{"compound": "hexagonal Sn2CGe", "space_group": "P6_3mc", "system": "biaxial ε∥ = +2%, (0001) plane", "method": "MACE-MPA-0 (machine-learned potential)", "energy relative to the unstrained cell [meV/atom]": 5.091, "mean in-plane stress, positive in tension [GPa]": 1.839}
{"compound": "wurtzite GaP", "space_group": "P6_3mc", "system": "biaxial ε∥ = +1.5%, (11-20) plane", "lab value": "GaP (P63mc): band gap = 2.19 eV (nanostructure, film, 10 K, photoluminescence excitation)", "method": "GW (G₀W₀@PBE)", "calculated smallest direct gap [eV]": 1.988}
{"compound": "trigonal GaInPSb", "space_group": "P3m1", "system": "with the lattice vectors of InAlPSb", "method": "DFT (PBEsol)", "calculated band gap [eV]": 0.00}
{"compound": "trigonal BiGaInCl", "space_group": "P3m1", "method": "PET-OMAD-S (machine-learned potential)", "remark": "doubtful: it includes the strain energy of another functional's geometry", "energy of formation [eV per atom]": -0.20}
{"compound": "cubic TiSiO4", "space_group": "F-43m", "system": "sheared by +1.2% between the [110] and [001] axes", "method": "PW91", "remark": "doubtful", "hole mass (harmonic mean over directions) [m_e]": 1.565}
{"compound": "Na2In2GeS6", "space_group": "Cc", "system": "+2.25% uniaxial strain along [100], other dimensions held", "lab value": "unstrained Na2In2GeS6 (Cc): band gap = 3.17 eV (powder, 298 K, UV-vis diffuse reflectance)", "method": "HSE06@PBE", "calculated smallest direct gap [eV]": 3.155}
{"compound": "cubic TiBaO3", "method": "WC", "remark": "doubtful: it includes the strain energy of another functional's geometry", "energy relative to the Amm2 structure [meV/atom]": 3.54}
{"compound": "trigonal Mg3CdO4", "space_group": "P3m1", "method": "MACE-MPA-0 (machine-learned potential)", "volume [Å³ per atom]": 13.3}